Computed values

DFT-HSE06 gives a (101) film of MgTi2Ir2 (about 11 Å thick (on the ordered crystal's own axes), with Co for the outermost Ir) a calculated band gap of 0.00 eV.
DFT (LDA) predicts that the (001) surface of YInO3 (Pnma) (10.9 Å film) has an electron affinity of 4.14 eV.
SOGGA predicts that the (100) surface of RbNa2H3 (Immm) (7.6 Å film) has a calculated smallest direct gap of 2.758 eV.
DFT (LDA) gives a cesium substitutional on barium (Cs_Ba) in cubic Ba4O3 (#215) (1 out of 16) (remark: doubtful: the moment doesn't fit the electron count, so bands are partly filled on this k-mesh) a net spin moment of the cell of 0.777 μB and a largest spin moment on one atom of 0.103 μB.
DFT-PBEsol predicts that a (100)-oriented tetragonal Ti2Co2Pd surface (#127) (film thickness 6.7 Å) has a work function of 3.98 eV.
r2SCAN+D3(BJ) gives a phosphorus substitutional on selenium (P_Se) (site 2 of 2) in trigonal Zr3S3Se2Te (#156) (doped with 25% phosphorus) a density of states within about 0.4 eV of the Fermi level of 0.212 states/eV per atom.
DFT-r2SCAN gives the (100) surface of SrIrCoB2 (I-4m2) (5.6 Å film) a mean distance to the nearest neighbour of 2.222 Å, a distance between the film's outermost nuclei of 4.184 Å and a shortest distance between two atoms of 1.956 Å.
In experiments on Al2O3 (C2/m), a = 11.854, b = 2.904, c = 5.622 Å (neutron powder diffraction, on the paper's own axes). DFT-r2SCAN gives theta-alumina a lattice constant a of 11.81 Å, a lattice constant b of 2.910 Å and a lattice constant c of 5.620 Å.
rev-vdW-DF2 gives a neutral H interstitial in RbO4Br (Pnma) (48-atom cell) (remark: doubtful) a calculated widest gap near the Fermi level of 2.070 eV.
DFT-PBEsol gives cubic Cs2KIrF6 (#225) a calculated band gap of 2.41 eV.
PET-OMat-S (machine-learned potential) gives a neutral gallium-on-hafnium antisite (Ga_Hf) in rhombohedral Hf2Mn3Ga (#166) (24-atom cell, chemical potentials of the pure elements) a defect formation energy of 0.81 eV.
DFT-PBEsol predicts that tetragonal ScRhAu2 (#123) has a density of states within about 0.4 eV of the Fermi level of 0.178 states/eV per atom.